formula & space group & system & functional & ionization potential [eV] & lab value \\
\hline
InAlPAs & Pm & (010) surface, 14.3 Å film & PBE0@PBE & 5.95 & - \\
hexagonal GaS & - & freestanding sheet, 4 layers & r²SCAN & 5.98 & GaS (P63/mmc): ionisation energy = 6.5 eV (ultraviolet photoemission in ultrahigh vacuum) \\